Calculated properties

Crystal, Symmetry, Case, Theory, Result, measured
tetragonal BiYS, P4/nmm, -, GGA-PBEsol, density 7.387 g/cm³; mean distance to the nearest neighbour 2.764 Å; lattice constant a 4.158 Å; lattice constant c 8.579 Å; mean distance from the Bi site to its 2 nearest neighbours 2.940 Å, -
orthorhombic CoFe3, Cmmm, -, GGA-PBEsol, computed band gap 0.00 eV, -
orthorhombic zinc germanium nitride, -, +0.75% uniaxial strain parallel to [100], r²SCAN, computed band gap 2.28 eV, unstrained ZnGeN2 (Pna21): band gap 3.2 eV
trigonal ZrIn2F6, P-31m, at 3 GPa, HSEsol, computed band gap 2.51 eV, -
tetragonal WZn3N4, I-42m, -, r²SCAN, volume 12.1 Å³/atom, -
tetragonal ScBa2C4, I4/mmm, -, r²SCAN, energy of formation 1.29 eV/atom, -
monoclinic Y2O3, C2/m, at 20 GPa, DD-RSH-CAM, computed smallest direct gap 7.329 eV; median energy of the optical transitions 12.80 eV, "Y2O3 (cubic, Ia-3) at ambient pressure: band gap 5.6 eV"
Ti4RuFe3, I4/mmm, -0.75% biaxial strain in the (001) plane, r²SCAN, strain normal to the (001) plane 0.385 %, -
trigonal Al2Mg2Se5, P-3m1, at 2 GPa, HSE06+D3, lattice constant a 3.819 Å; lattice constant c 15.70 Å; density 4.167 g/cm³; mean distance to the nearest neighbour 2.432 Å; shortest distance from Se to its first shell of neighbours 2.269 Å; longest distance from Se to its first shell of neighbours 2.704 Å, Al2Mg2Se5 (P-3m1) at ambient pressure: a = 3.88 Å
Sb, Im-3m, at 2 GPa, r2SCAN+SOC, volume 26.1 Å³/atom, Sb (R-3m) at ambient pressure: volume 30.14 Å³/atom (diffraction)
Co5Ge, P-3m1, at 10 GPa, GGA-PBEsol, density of states within about 0.2 eV of the Fermi level 1.379 states/eV per atom; spin polarisation near the Fermi level -65.37 %; largest spin moment on one atom 1.607 μB, -
cubic PdCr3, Pm-3n, cell parameters taken from V3Pd, r2SCAN+rVV10, computed band gap 0.00 eV, -
HfNiSi3, P2/m, -0.8% biaxial strain in the (100) plane, HSE, "density of states within about 0.2 eV of the Fermi level 0.142 states/eV per atom; energy relative to the unstrained cell 2.191 meV/atom; mean in-plane stress, positive in tension -2.934 GPa", -
Co3AgAu2Sb6, R-3, -, PET-OMat-S (machine-learned potential), lowest optical phonon at the zone centre (negative if imaginary) 61.00 cm⁻¹, -
tetragonal SnAg2MgSe4, I-42m, +1.5% biaxial (110) strain at constant perpendicular cell length, HSE, mean distance to the nearest neighbour 2.603 Å; shortest distance from Se to its first shell of neighbours 2.562 Å; longest distance from Se to its first shell of neighbours 2.696 Å, -
rhombohedral silver bismuth selenide, R-3m, -, HSE, volume 24.9 Å³/atom, volume 24.77 Å³/atom (diffraction)